GeSeSnTe [Cm] was studied in RPBE (remark: doubtful: the gap is so narrow that the bands may be crossed or inverted), where its calculated minimum direct band gap equals 0.143 eV.

HgMgS3Zn [P3m1] (-0.8% (0001) biaxial strain) was studied in GW (G0W0@PBE), where its calculated minimum direct band gap equals 1.603 eV.

InAl2N3 [Cmc21] was studied in DFT (LDA), where its calculated minimum direct band gap equals 2.219 eV.

Within HSE06@PBE, C4Ge3Si [P-43m] (-1.5% (111) biaxial strain) is found to have a calculated minimum direct band gap of 2.458 eV.

Within HSE06@PBE, Al3As2Ga3P4 [Pmm2] is found to have a calculated minimum direct band gap of 2.202 eV.

Within r²SCAN+rVV10, C14GeSn [P-4m2] (under 16 GPa pressure) is found to have a calculated minimum direct band gap of 1.926 eV.

pre-perovskite lead(II) titanate [I4/m] (+0.75% (001) biaxial strain) was studied in DFT-PBEsol, where its calculated minimum direct band gap equals 2.156 eV.

Within HSE06@PBE, B1 rubidium bromide (under 3 GPa pressure) is found to have a calculated minimum direct band gap of 5.773 eV. As measured, RbBr (NaCl structure, Fm-3m) at ambient pressure has a band gap of 7.2 eV.

KBiTi2O6 [P4/mmm] (at 10 GPa) was studied in HSEsol, where its calculated minimum direct band gap equals 3.875 eV. Experimentally, K0.5Bi0.5TiO3 (alloy, P4mm) at ambient pressure has an optical gap of 3.01 eV (ceramic, direct, UV-visible).

Within DFT-HSE06, Cd2STe [P-4m2] is found to have a calculated minimum direct band gap of 1.429 eV.

tetragonal magnesium dihydride was studied in DFT-HSE06, where its calculated minimum direct band gap equals 5.783 eV.

Within DFT-PBEsol, w-boron monoarsenide is found to have a calculated minimum direct band gap of 2.159 eV. In experiments on BAs (zinc blende, F-43m), the smallest direct gap is 4.12 eV (300 K, spectroscopic ellipsometry).